formula & space group & case & theory & remark & result & observed \\
\hline
Si$_2$CGe & P3m1 & external pressure of 2 GPa & revTPSS & - & density of electronic states g(E) within roughly 0.2 eV on either side of the Fermi level 0.256 states/eV per atom; mean carrier speed at the Fermi energy 6.128 10⁵ m/s & - \\
Ni$_2$GeSi & P2$_1$ & (001) in-plane biaxial strain of +2% & GGA-PBEsol & - & density of electronic states g(E) within roughly 0.2 eV on either side of the Fermi level 0.374 states/eV per atom; strain energy 4.607 meV per atom; mean biaxial stress (tension positive) 3.051 GPa & - \\
CoPd$_2$NiGe$_4$ & Pm & uniaxial strain ε = -1.5% along [001] & AM05 & - & density of electronic states g(E) within roughly 0.2 eV on either side of the Fermi level 0.314 states/eV per atom & - \\
TiCu & R-3m & - & GGA-PBE & - & density of electronic states g(E) within roughly 0.2 eV on either side of the Fermi level 1.213 states/eV per atom; mean carrier speed at the Fermi energy 3.230 10⁵ m/s & - \\
eta-AuSn$_4$ & Ccce & (001) in-plane biaxial strain of -0.75% & GGA-PBE & - & density of electronic states g(E) within roughly 0.2 eV on either side of the Fermi level 0.426 states/eV per atom; mean biaxial stress (tension positive) -0.560 GPa & - \\
Pt2GeSi & Pmma & +2% biaxial strain in the (001) plane & GGA-PBEsol & - & density of electronic states g(E) within roughly 0.2 eV on either side of the Fermi level 0.172 states/eV per atom; mean biaxial stress (tension positive) 4.943 GPa & - \\
RuIr$_2$Co & C2/m & (001) in-plane biaxial strain of +0.8% & BLYP & - & density of electronic states g(E) within roughly 0.2 eV on either side of the Fermi level 1.188 states/eV per atom; mean carrier speed at the Fermi energy 4.181 10⁵ m/s; spin polarisation near the Fermi level -7.67 %; maximum local spin moment 1.154 μ_B & - \\
Ti4AlGeC2 & P-6m2 & - & GGA-PBEsol & - & density of electronic states g(E) within roughly 0.2 eV on either side of the Fermi level 0.396 states/eV per atom & - \\
Hf$_2$CN & R$\bar{3}$m & +3% biaxial strain parallel to (11$\bar{2}$0), zero out-of-plane strain & GGA-PBEsol & - & density of electronic states g(E) within roughly 0.2 eV on either side of the Fermi level 0.238 states/eV per atom; mean carrier speed at the Fermi energy 8.655 10⁵ m/s; strain energy 40.71 meV per atom; mean biaxial stress (tension positive) 17.39 GPa & - \\
NbP & Fm$\bar{3}$m & - & GGA-PBEsol & - & density of electronic states g(E) within roughly 0.2 eV on either side of the Fermi level 0.718 states/eV per atom; E − E(I41md) 415.4 meV per atom & - \\
LiCa$_2$In & Fm$\bar{3}$m & - & GGA-PBEsol & - & density of electronic states g(E) within roughly 0.2 eV on either side of the Fermi level 0.542 states/eV per atom; mean carrier speed at the Fermi energy 3.489 10⁵ m/s; shear modulus (VRH average) 21.32 GPa; aggregate Young's modulus Y (VRH) 51.76 GPa; C$_{11}$ 45.92 GPa; C$_{12}$ 22.33 GPa & - \\
Ru$_3$Zr$_2$N$_5$ & R$\bar{3}$m & - & GGA-PBEsol & - & density of electronic states g(E) within roughly 0.2 eV on either side of the Fermi level 0.381 states/eV per atom & - \\
AgPrH$_2$ & P$\bar{3}$m1 & external pressure of 1.5 GPa & rev-vdW-DF2+U & - & density of electronic states g(E) within roughly 0.2 eV on either side of the Fermi level 0.128 states/eV per atom; spin polarisation near the Fermi level 12.50 %; maximum local spin moment 1.917 μ_B & - \\
Y3ScCu4 & Im-3m & +0.5% biaxial strain in the (111) plane & r²SCAN & - & density of electronic states g(E) within roughly 0.2 eV on either side of the Fermi level 0.599 states/eV per atom; strain energy 0.437 meV per atom; mean biaxial stress (tension positive) 0.702 GPa & - \\
LaAlPAs & P3m1 & in the unit cell of InAlPAs & DFT-LDA & doubtful & density of electronic states g(E) within roughly 0.2 eV on either side of the Fermi level 0.135 states/eV per atom & - \\
Ta3Mn3Sb2 & Pmm2 & +2.4% biaxial strain in the (010) plane & GGA-PBE & - & density of electronic states g(E) within roughly 0.2 eV on either side of the Fermi level 0.686 states/eV per atom; spin polarisation near the Fermi level 28.58 %; maximum local spin moment 2.502 μ_B; strain energy 17.60 meV per atom; mean biaxial stress (tension positive) 6.707 GPa & - \\
NbMoS$_4$ & - & two-dimensional crystal & r²SCAN & - & density of electronic states g(E) within roughly 0.2 eV on either side of the Fermi level 0.433 states/eV per atom & - \\
MnRuGa$_2$ & P4/mmm & - & GGA-PBEsol & - & density of electronic states g(E) within roughly 0.2 eV on either side of the Fermi level 0.565 states/eV per atom; mean carrier speed at the Fermi energy 3.789 10⁵ m/s; spin polarisation near the Fermi level -36.34 %; maximum local spin moment 2.496 μ_B & - \\
Al$_2$WMo & C2/m & +2% biaxial strain parallel to (001), zero out-of-plane strain & GGA-PBE & - & density of electronic states g(E) within roughly 0.2 eV on either side of the Fermi level 0.537 states/eV per atom; mean carrier speed at the Fermi energy 6.110 10⁵ m/s & - \\
ZrNbN$_2$ & P4/mmm & uniaxial strain ε = -1% along [110] & r²SCAN & - & density of electronic states g(E) within roughly 0.2 eV on either side of the Fermi level 0.432 states/eV per atom; strain energy 2.054 meV per atom; uniaxial stress (tension positive) -6.046 GPa & - \\
AgNi3Al4 & P4/mmm & - & r²SCAN & - & density of electronic states g(E) within roughly 0.2 eV on either side of the Fermi level 0.315 states/eV per atom & - \\
GaBAsSb & Pmm2 & +3% uniaxial strain along [100] & DFT-LDA & doubtful & density of electronic states g(E) within roughly 0.2 eV on either side of the Fermi level 0.055 states/eV per atom & - \\
Mn$_2$ZnS$_3$ & Immm & uniaxial strain ε = +4.5% along [001] & DFT-LDA & not the ground state & density of electronic states g(E) within roughly 0.2 eV on either side of the Fermi level 0.592 states/eV per atom; spin polarisation near the Fermi level -22.78 %; maximum local spin moment 3.717 μ_B & - \\
L10 NiFe & P4/mmm & - & r²SCAN & - & density of electronic states g(E) within roughly 0.2 eV on either side of the Fermi level 0.594 states/eV per atom; mean carrier speed at the Fermi energy 5.227 10⁵ m/s; spin polarisation near the Fermi level -55.56 %; maximum local spin moment 2.896 μ_B & NiFe (alloy, Fm-3m): ordered moment = 2.6 μB (for Fe, neutron diffuse scattering) \\